First-principles data

crystal & symmetry & case & method & remark & result & measured \\
\hline
ScTa$_{3}$C$_{4}$ (scandium tantalum carbide) & R$\bar{3}$m & (01$\bar{1}$8) surface plane & r²SCAN & - & non-dissociative NH$_{3}$ adsorption energy with the r2SCAN functional -1.02 eV & - \\
Cs$_{2}$Sc$_{4}$O$_{7}$ (cesium scandium oxide) & P2$_{1}$/c & - & r²SCAN & - & bulk modulus K 84 GPa & - \\
Ca$_{2}$Bi$_{2}$Mg$_{2}$O$_{9}$ (calcium bismuth magnesium oxide) & P$\bar{3}$c1 & - & r²SCAN & - & bulk modulus K 121 GPa & - \\
La$_{12}$CoNi$_{9}$Ir$_{2}$Al$_{12}$ (10$\bar{1}$) surface & Pm & - & r²SCAN & on the La3CoNi2 side of (10−1), next to Co and La & r2SCAN dissociative adsorption energy of CH$_{4}$ (adjacent fragments) -0.87 eV & - \\
Hf$_{3}$Co$_{2}$CuInSb$_{2}$ & Imm2 & - & HSE06 & - & calculated E$_{g}$ 0.85 eV & - \\
Ca$_{2}$Re$_{3}$O$_{12}$ (calcium rhenium oxide) & C2/c & - & r²SCAN & - & density 5.70 g/cm³; energy above the convex hull of competing phases 29 meV/atom; cohesion energy 5.78 eV atom⁻¹; DOS(E$_{F}$) 0.35 per eV per atom & - \\
HfSb$_{2}$ (hafnium antimonide) & P4/nmm & - & r2SCAN+rVV10 & - & rigidity modulus 40 GPa; Young modulus 106 GPa & - \\
Ca$_{5}$YGe$_{3}$ (calcium yttrium germanide) & Imm2 & compare: mixture & RPBE & - & V$_{RPBE}$ 31.39 Å³/atom; RPBE enthalpy of formation ΔH$_{f}$ at 0 K -0.561 eV atom⁻¹ & - \\
ZnTa$_{2}$O$_{6}$ (zinc tantalum oxide) & P$\bar{3}$ & - & DD-r2SCANH with spin-orbit coupling & - & lowest direct band-to-band transition energy minus band gap in DD-r2SCANH 0.16 eV & - \\
ZrRuTe (zirconium ruthenium telluride) & F$\bar{4}$3m & - & r2SCAN, of the electrons alone, at long wavelengths & - & refractive index n 3.963; optical anisotropy Δn 0.000 & - \\
ZnBeO$_{2}$ (zinc beryllium oxide) & P4$_{1}$2$_{1}$2 & - & HSE06 & - & calculated E$_{g}$^dir 4.60 eV & - \\
γ-CuI & F$\bar{4}$3m & - & HSE06+D3 & - & calculated E$_{g}$ 2.74 eV & band gap 2.95 eV \\
PdAg4Au7 & P-3m1 & - & r²SCAN & - & atomic volume 17.2 Å³/atom & - \\
NiAs-type VTe & P63/mmc & - & r2SCAN+rVV10 & - & E$_{f}$ -0.63 eV atom⁻¹ & - \\
UTaC$_{2}$ (uranium tantalum carbide) & R$\bar{3}$m & element: C, hole: whole & r2SCAN, with a whole hole & may be 1 to 2 eV off in a magnet with no gap & first inflection point of the C K-edge with a full core hole 282.2 eV; C K-edge first-peak energy with a full core hole 285.4 eV; photon energy of the most intense C 1s NEXAFS resonance with a full core hole 285.4 eV & - \\
Sr$_{2}$ZnO$_{3}$ (strontium zinc oxide) & Immm & - & GGA-PBEsol & - & atomic volume 14.7 Å³/atom & - \\